Computed values

Task: estimate the HSE06 result for cubic ordered Mo₀.₇₅W₀.₂₅O₂ (#221).
Answer: mean atomic volume 10 Å³/atom

Task: estimate the PBEsol result for tetragonal ordered Mg₀.₅Cd₀.₅S (#122).
Answer: mean atomic volume 24 Å³/atom

Task: estimate the HSE06 result for monoclinic Sc₄TiVNi₆ (#12).
Answer: mean atomic volume 15 Å³/atom

Q: What does r2SCAN give for Cd2Hg2SSeTe2 (Amm2)?
A: The mean atomic volume is 31 Å³/atom.

Q: What does r2SCAN give for rhombohedral ordered In₀.₇₅Al₀.₂₅N (#166)?
A: The mean atomic volume is 12 Å³/atom.

Q: What does LDA give for Ba2CdWO6 (I4/m) (at 6 GPa)?
A: The mean atomic volume is 14 Å³/atom.

Q: What does LDA give for trigonal ordered HgSi₀.₂₅Ge₀.₇₅Te (#156) (-2.25% isotropic strain within the (0001) plane)?
A: The mean atomic volume is 24 Å³/atom.

Q: What does r2SCAN give for trigonal Ba₂Mg₂O₂SeTe (#156)?
A: The mean atomic volume is 26 Å³/atom.

Task: estimate the PET-OMat-S (machine-learned potential) result for rhombohedral ordered Sr₀.₅Ca₁.₅Zn₃Ga (#160).
Answer: mean atomic volume 21 Å³/atom

Q: What does HSE06 give for cubic SrScIr₄ (#216)?
A: The mean atomic volume is 18 Å³/atom.

Q: What does r2SCAN give for tetragonal Mg₂Sc₂Ni (#139) (-2% isotropic strain within the (001) plane)?
A: The mean atomic volume is 20 Å³/atom.

Q: What does PBE0+SOC give for hexagonal LuAuO₂ (#194)?
A: The mean atomic volume is 16 Å³/atom.

Q: What does r2SCAN-L give for GaPO4 (C2221)?
A: The mean atomic volume is 14 Å³/atom.
In experiments on GaPO4 (C2221), the volume is 13.89 Å³/atom (diffraction).

Q: What does LDA give for K3LiO2 (Pn-3m)?
A: The mean atomic volume is 18 Å³/atom.

Q: What does AM05 give for monoclinic Mg₂Si₂GeO₈ (#5)?
A: The mean atomic volume is 10 Å³/atom.

Task: estimate the AM05 result for tetragonal ScLa₂Ga₃ (#123).
Answer: mean atomic volume 23 Å³/atom